Computed values

Task: estimate the HSE06 hybrid DFT result for S substituting for I in CsH2I (Pmmn) (1 in 8).
Answer: computed largest E_g near the Fermi energy 2.844 eV, computed energy of the lowest unoccupied state relative to the highest occupied state 1.959 eV, net μ_spin per cell 1 μB and maximum site-projected spin moment 0.511 μB

Task: estimate the HSE06 hybrid DFT result for GeSi (#58).
Answer: computed largest E_g near the Fermi energy 1.117 eV and computed energy of the lowest unoccupied state relative to the highest occupied state 1.117 eV
Experiment gives Si0.5Ge0.5 (alloy, amorphous) an optical gap of 1.43 eV (film, hydrogenated a-Si,Ge:H, about 50 at.% Ge, magnetron sputtered, Tauc plot).

Q: What does HSE03 give for the Pb(Sn) defect in a sheet of Se10Sn2Ti2Zr (1 out of 6)?
A: The computed largest E_g near the Fermi energy is 0.552 eV and the computed energy of the lowest unoccupied state relative to the highest occupied state is 0.552 eV.

Q: What does r²SCAN+rVV10 give for the Fe(Ga) defect in 3R-AgGaO2 (1 out of 13)?
A: The computed largest E_g near the Fermi energy is 1.068 eV and the computed energy of the lowest unoccupied state relative to the highest occupied state is 1.068 eV.
Experimentally, undoped AgGaO2 (R-3m) has an optical gap of 2.38 eV (optical onset).

Q: What does HSE06 hybrid DFT give for the I(Te) defect (site 3 of 6) in CdSTe3Zn3 (#6) (1 out of 12)?
A: The computed largest E_g near the Fermi energy is 1.670 eV and the computed energy of the lowest unoccupied state relative to the highest occupied state is 0.000 eV.

Task: estimate the HSE03 result for H2MnPCO6 (C2/m).
Answer: computed largest E_g near the Fermi energy 4.074 eV, computed energy of the lowest unoccupied state relative to the highest occupied state 4.074 eV and maximum site-projected spin moment 4.469 μB

Task: estimate the DD-r²SCANH result for Cu3PS4 (Pmn21).
Answer: computed largest E_g near the Fermi energy 2.429 eV and computed energy of the lowest unoccupied state relative to the highest occupied state 2.429 eV

Q: What does HSE06 hybrid DFT give for the B(Al) defect in AlAs2Ga3Sb2 (#35) (1 out of 4)?
A: The computed largest E_g near the Fermi energy is 0.802 eV and the computed energy of the lowest unoccupied state relative to the highest occupied state is 0.802 eV.